| Crystal | Space group | System | Method | Remark | Result | observed |
|---|---|---|---|---|---|---|
| CrB-type scandium monosilicide | - | ε = -3% along [010], all other strain components zero | DFT (r2SCAN) | without LO-TO splitting | highest phonon wavenumber at q = 0 (without LO–TO splitting) 415 cm-1 | - |
| Ag2B2Te3Se | C2 | - | DFT (r2SCAN) | - | harmonic mean of the directional hole effective masses 0.225 m_e; max. Γ phonon freq. (computed cell) 546.0 cm-1 | - |
| BiSO | I4/mmm | - | SevenNet-0 (machine-learned potential) | - | softest optical mode frequency at q = 0 (negative if unstable) 57.85 cm-1 | - |
| InTa3 | P4/mmm | - | PET-OMAD-S (machine-learned potential) | - | softest optical mode frequency at q = 0 (negative if unstable) 119.2 cm-1 | - |
| Pd2ZrHf | Pmmm | - | hybrid DFT (HSE06) | - | softest optical mode frequency at q = 0 (negative if unstable) 77.41 cm-1 | - |
| Bi2AuK4Rb | R-3m | - | MACE-MPA-0+D3(BJ) (machine-learned potential) | - | C44 2.59 GPa; Poisson's ratio from the Hill-averaged bulk and shear moduli 0.346 | - |
| ZnWO4 (zinc tungsten oxide) | I4_1/a | - | N12 | - | calculated minimum vertical band gap 2.347 eV | - |
| AuPt2Mg3 | P4/mmm | ε_biax = -1.5% in the (110) plane | AM05 | - | atomic volume 16 A^3/atom | - |
| AgLiSe | P6_3/mmc | - | PET-MAD-S 1.6 (machine-learned potential) | - | atomic volume 19 A^3/atom | - |
| IrCo2V3 | C2/m | - | vdW-DF3-opt2 | - | calculated energy gap 0.0 eV | - |
| V3Ir | Fm-3m | - | DFT-LDA | - | D(E) averaged from about 0.2 eV below to about 0.2 eV above EF 0.733 states/eV per atom; Fermi-surface average of vF 2.861 10⁵ m/s | - |
| NbS (niobium(II) sulfide) | P-6m2 | - | DFT (r2SCAN) | - | atomic volume 16 A^3/atom | volume 15.55 Å³/atom (diffraction) |
| InPOS3 | P1 | - | hybrid DFT (HSE06) | - | atomic volume 24 A^3/atom | - |
| Zn2Cd3Te5 | I-4m2 | - | DFT (r2SCAN) | - | average electron effective mass 0.10 m_e | - |
| Sn2CdPbTe4 | P2/m | ε = -2.4% along [001], all other strain components zero | DFT (PBEsol) | - | energy relative to the unstrained structure 4.535 meV/atom; uniaxial normal stress (compression negative) -2.024 GPa | - |
| RbZnBi | P-6m2 | - | PET-OMat-S (machine-learned potential) | - | Voigt–Reuss–Hill shear modulus 11.85 GPa; polycrystalline Young's modulus (Hill) 29.14 GPa; C11 52.46 GPa; C12 14.07 GPa; C13 3.79 GPa; C33 26.09 GPa | - |
| Al3BN2As2 | P3m1 | with the lattice vectors of Al3BN2P2 | hybrid DFT (HSE06) | - | D(E) averaged from about 0.2 eV below to about 0.2 eV above EF 0.077 states/eV per atom | - |
| Ga3InAs4 | Pmm2 | under biaxial strain of +1% in the (010) plane, other dimensions fixed | hybrid DFT (HSE06) | without LO-TO splitting | highest phonon wavenumber at q = 0 (without LO–TO splitting) 260 cm-1 | - |
| Sb4Se3 | R-3m | +1% axial strain in the [1-100] direction | DFT-LDA | - | atomic volume 27 A^3/atom | - |
| Sn2HfGeN4 | Cm | +3% uniaxial strain along [010] | DFT (r2SCAN) | without LO-TO splitting | highest phonon wavenumber at q = 0 (without LO–TO splitting) 762 cm-1 | - |
| AgAlS2 | P3m1 | +1% biaxial strain in the (10-10) plane | SCAN+rVV10 | - | energy relative to the unstrained structure 1.808 meV/atom; average of the two in-plane principal stresses (tension taken as positive) 1.686 GPa | - |
| SrLu2S2H4 | I4/mmm | - | DFT (PBEsol) | - | softest optical mode frequency at q = 0 (negative if unstable) 70.95 cm-1 | - |
| CoMn3 | Pm-3m | - | hybrid DFT (HSE06) | doubtful | D(E) averaged from about 0.4 eV below to about 0.4 eV above EF 0.739 states/eV per atom | - |
| PdFe5Pt2 | I4/mmm | - | hybrid DFT (HSE06) | doubtful: it relaxed to a cell whose proportions differ from the given one's by over 8% | atomic volume 14 A^3/atom | - |